With DFT-r2SCAN, we obtain for a ScW3N6(11-21) slab (No. 193) a surface energy per unit area of 1.24 J/m^2.
Calculations on geikielite (magnesium titanium trioxide) (No. 148) with r2SCANh yield a magnetic moment of 0.00 μB per atom.
Calculations on Li2H4TeO6 (C2/c) with the RPA on parting layers (on PBEsol's orbitals, with r2SCAN+D4's spacing and relaxation) yield an exfoliation energy in the random phase approximation of 59.6 meV/Å².
With DFT-r2SCAN, we obtain for PaBO4 (No. 141) a calculated density of 7.73 g/cm³, an E_compound − E_competing phases of 12 meV/atom and a cohesion energy of 7.28 eV per atom.
With r2SCAN, against HSE06's band edges, we obtain for Ca at the Pr position (Ca_Pr) in PrIrH6 (No. 166) (remark: 4f levels left out) a donor energy level below the bottom of the conduction band of 2.05 eV, a depth of the defect's deepest level from the nearer band edge of 1.13 eV and a dopant acceptor level above the VBM of 1.13 eV.
With r2SCAN+rVV10, we obtain for Ca4SmAsS4 (No. 87) a formation energy from the elements of -2.30 eV per atom.
Calculations on a Cd5(SH)S4Br(010) slab (No. 31) with HSE06, as a correction to r2SCAN+rVV10 yield a HSE06 ionisation potential (IP) of 8.07 eV and a hybrid-functional (HSE06) electron affinity at the most stable facet of 5.71 eV.
Calculations on the (0001) surface of K7NaSn8O12 (R32) with DFT-r2SCAN (remark: may be polar) yield a surface energy per unit area of 0.49 J/m^2.
Calculations on Sr16AgAu28 (P2/m) with r2SCAN+rVV10 yield a magnetic moment of 0.00 μB per atom.
Calculations on SrSnO2 (Pmmn) (start: r²SCAN) with GW (G₀W₀@r2SCAN) yield a calculated E_g of 2.36 eV.
With DFT-HSE06, we obtain for SrGe3SiO9 (No. 150) an atomic volume of 12.5 Å3/atom.
When ThN (Fm-3m) is measured, the work function is 3.1 eV. With r2SCAN+rVV10, we obtain for a rock salt thorium nitride(100) slab (No. 225) a WF of 2.54 eV.
With DFT-r2SCAN, we obtain for K2NiF4-type Ba2RuO4 a calculated density of 6.82 g/cm³, an E_compound − E_competing phases of -8 meV/atom, a cohesion energy of 5.40 eV per atom and a total DOS at the Fermi energy of 0.28 per eV per atom.
Calculations on a HfTi5C4N2(01-14) slab (No. 156) with DFT-r2SCAN (remark: on the first side of (01−14), N next to Hf, H to C and Hf) yield a ΔE‡_diss(NH3*, r²SCAN) of 0.81 eV and an E_TS(NH3 dissociation, r²SCAN) of -0.23 eV.
Calculations on the (100) surface of rock-salt LaAs (Fm-3m) with DFT-r2SCAN yield a WF of 3.79 eV.
With DFT-HSE06, we obtain for ScAl3N4 (No. 121) a calculated lowest direct bandgap of 4.46 eV.
As measured, HgS (F-43m) has an optical gap of 0.54 eV (film, absorption edge from transmission and reflection). With r2SCAN+rVV10, we obtain for β-mercury(II) sulfide (No. 216) a calculated E_g of 0.00 eV.
With DFT-HSE06, we obtain for GaSiS (R-3m) a calculated lowest direct bandgap of 1.85 eV.
Calculations on Ga15PbSnSb15 (No. 8) with DFT-HSE06 yield a calculated E_g of 0.31 eV.
Calculations on a Cd14SnTe16(101) slab (No. 121) with r2SCAN+rVV10 yield a surface energy per unit area of 0.35 J/m^2.
With DFT-r2SCAN, we obtain for HfPt6Sn (No. 123) (remark: −1.01 eV on another face) a ΔE_ads(OH) at the r²SCAN level of 0.05 eV.
Calculations on BaLaSiN3 (No. 64) with DD-r2SCANH with spin-orbit coupling yield a smallest vertical gap relative to the band gap E_g, both from DD-r2SCANH of 0.31 eV.
With DFT-r2SCAN, we obtain for La3SmInBiAs3 (No. 129) a calculated density of 6.83 g/cm³, an E_compound − E_competing phases of 43 meV/atom and a total DOS at the Fermi energy of 0.19 per eV per atom.
Calculations on Ag3TaTe4 (Pm) with DFT-r2SCAN yield a magnetic moment of 0.00 μB per atom.